Simulation summary

compound & symmetry & case & method & remark & calculated smallest direct gap [eV] & experiment \\
\hline
ordered SnS0.5Se1.5 & C2/m & biaxial ε_∥ = +2%, (100) plane & HSE06@PBE & - & 0.978 & - \\
BAl2N3 & P3m1 & at a pressure of 12 GPa & r2SCAN & - & 4.620 & - \\
ZrAsBr & - & two-dimensional crystal & PBE0@PBE & - & 3.199 & - \\
Ba3ZrTi2O9 & Pmm2 & -1% [001] uniaxial strain & HSE06 & - & 3.986 & - \\
In2Si2O7 & C2/m & +2.4% [100] uniaxial strain & HSE06@PBE & - & 4.662 & - \\
Mg2Cd2Zn3O7 & R3m & - & RPBE & - & 0.311 & - \\
ordered Sr0.5Ca0.5S & R-3m & - & HSE06@PBE & - & 4.080 & - \\
AlSb & F-43m & (001)-plane biaxial strain: +1.6%, cell clamped out of plane & GW (G0W0 from PBE) & - & 2.029 & AlSb (F-43m): smallest direct gap = 2.22 eV (single crystal, 300 K, p-type, electroreflectance) \\
In2Al5As7 & I-4m2 & - & RPBE & - & 1.391 & - \\
MgCdZnO3 & P3m1 & biaxial ε_∥ = -2%, (0001) plane & HSE06@PBE & - & 2.748 & - \\
In2AlAs3 & P3m1 & - & B3LYP & - & 1.448 & - \\
zinc-blende SnC & F-43m & - & LDA & - & 0.950 & - \\
2H-ZnSe & - & biaxial ε_∥ = +1%, (0001) plane & r2SCAN & - & 1.988 & unstrained ZnSe (wurtzite, P63mc): band gap = 2.8 eV \\
CsPbBr3 & Amm2 & - & LDA & - & 1.410 & - \\
ZnWO4 & P2/c & biaxial ε_∥ = +0.5%, (001) plane & PBE & - & 2.876 & - \\
wurtzite MgSe & P63mc & - & GW (G0W0 from PBE) & - & 4.058 & MgSe (zinc blende, F-43m): band gap = 4.05 eV (300 K) \\
LaYO3 & P3m1 & - & HSE06 & - & 6.000 & - \\
PbTiO3 & Amm2 & biaxial ε_∥ = -2%, (001) plane & GW (G0W0 from PBE) & - & 4.495 & - \\
Ga5AlP2As4 & R3 & at a pressure of 6 GPa & HSE06@PBE & - & 1.905 & - \\
Cs2YAuCl6 & Fm-3m & keeping the Rb2YAuCl6 lattice & PBE0@PBE & - & 4.711 & - \\
Hf3ZrO8 & P-4m2 & -0.5% biaxial strain in the (100) plane & HSE06@PBE & - & 6.318 & - \\
ZnAl2O4 spinel & - & (001)-plane biaxial strain: +3%, cell clamped out of plane & GLLB-SC & - & 5.940 & - \\
Mg2Cd4S3Se3 & P3m1 & - & WC & - & 0.878 & - \\
Na2MgZnAs2 & P-4m2 & +1% biaxial strain in the (001) plane & HSE06@PBE & - & 1.284 & - \\
Cd2AlNbS6 & R3 & - & HSE06@PBE & - & 2.126 & - \\
diamond (C) & - & at a pressure of 1.5 GPa & r²SCAN+rVV10 & - & 5.854 & C (diamond, Fd-3m) at ambient pressure: smallest direct gap = 7.3 eV (298 K) \\
BNbO4 & I41/amd & - & HSE06@PBE & - & 4.892 & - \\
SnPbO3 & Amm2 & (001)-plane biaxial strain: -3.6%, cell clamped out of plane & LDA & doubtful & 3.104 & unstrained SnPbO3 (Fd-3m): band gap = 2.8 eV (powder, UV-vis diffuse reflectance) \\
cubic SrTiO3 & - & +1.5% [001] uniaxial strain & PBE & - & 2.150 & unstrained SrTiO3 (cubic perovskite, Pm-3m): smallest direct gap = 3.77 eV (single crystal, 300 K, spectroscopic ellipsometry) \\
ordered HfGe0.5Si0.5O4 & Cmm2 & - & GLLB-SC & - & 5.349 & - \\
In3V3N8 & Pm & biaxial ε_∥ = +1.2%, (001) plane & PBE & - & 1.310 & - \\
MgNb2O6 & P42/mnm & - & PBE & - & 2.267 & MgNb2O6 (Pbcn): optical gap = 4.2 eV (single crystal, 15 K, optical absorption edge) \\